Simulation summary

Within DD-RSH-CAM with spin-orbit coupling, Cu3 N1 (Pm3̄m, #221) (on the r2SCAN structure) is found to have a theoretical band gap of 1.14 eV. Experiment gives it an optical gap of 1.92 eV (anti-ReO3, UV-vis absorption).

Within DD-r2SCANH with spin-orbit coupling, Ba5In4Te4S7 (Imm2) (on the r2SCAN+rVV10 structure) is found to have a theoretical least direct gap of 2.47 eV. When Ba5In4Te4S7 (Imm2) is measured, the band gap is 2.13 eV (optical absorption edge).

Within DFT (r2SCAN), rock-salt EuS (Fm3̄m, #225) is found to have a longitudinal speed of sound of 4.26 km/s, a transverse speed of sound of 2.61 km/s and a Debye temperature of 287 K. In experiments on it, the Debye temperature is 276 K (NaCl type, from elastic constants).

Within revPBE, CaTe2O5 (P21/c) is found to have an electronic permittivity of 3.40.

As1 Rb3 S11 Ta2 (Cc, #9) was studied in HSEsol, where its lattice constant a equals 14.411 Å, its lattice constant b equals 13.005 Å, its lattice constant c equals 9.590 Å and its cell angle β equals 98.52 degrees.

Lu1 Pd3 (Pm3̄m, #221) was studied in LAK, where its lattice constant a equals 4.145 Å. As measured, it has a = 4.029 Å (diffraction).

Within DFT (r2SCAN), rock-salt AgBr is found to have a cohesive energy of 2.56 eV per atom. Experiment gives AgBr (Fm-3m) a cohesive energy of 496.8 kJ/mol (298 K).

F4 Mg1 Sr1 (P2₁, #4) was studied in vdW-DF-cx, where its volume equals 13.4 Å³/atom. In experiments on it, the volume is 13.31 Å³/atom (298 K, diffraction).